1. CaSnF6 (R-3, no. 148): HSE06@PBE calculated band gap Eg 7.73 eV
2. PdSe2O5 (C2/c, no. 15), -3% biaxial strain in the (010) plane, other dimensions held: rev-vdW-DF2 calculated band gap Eg 0.70 eV
3. TaSbO5 (I4mm), at 2 GPa: HSE06@PBE calculated band gap Eg 3.95 eV
4. BaSrZrSnO6 (F-43m), -1.5% uniaxial strain along [001]: HSE06@PBE calculated band gap Eg 6.25 eV
5. C40 TaSi2 (P6422), +3% uniaxial strain along [1-100], other dimensions held: DFT-r2SCAN calculated band gap Eg 0.00 eV [expt.: unstrained TaSi2 (P6222): band gap 0 eV (a metal, no gap)]
6. Si2O3H2 (R-3, no. 148): DFT-r2SCAN calculated band gap Eg 6.95 eV
7. CsAu (Pm-3m), -2.25% uniaxial strain along [111]: DFT-r2SCAN calculated band gap Eg 1.18 eV [expt.: unstrained CsAu (Pm-3m): band gap 2.5 eV]
8. Sb2Te3 (antimony(III) telluride) (R-3m, no. 166), at 2 GPa: PBE0 calculated band gap Eg 0.33 eV [expt.: Sb2Te3 (rhombohedral tetradymite-type, R-3m) at ambient pressure: band gap 0.26 eV (4.2 K, tunnelling spectroscopy)]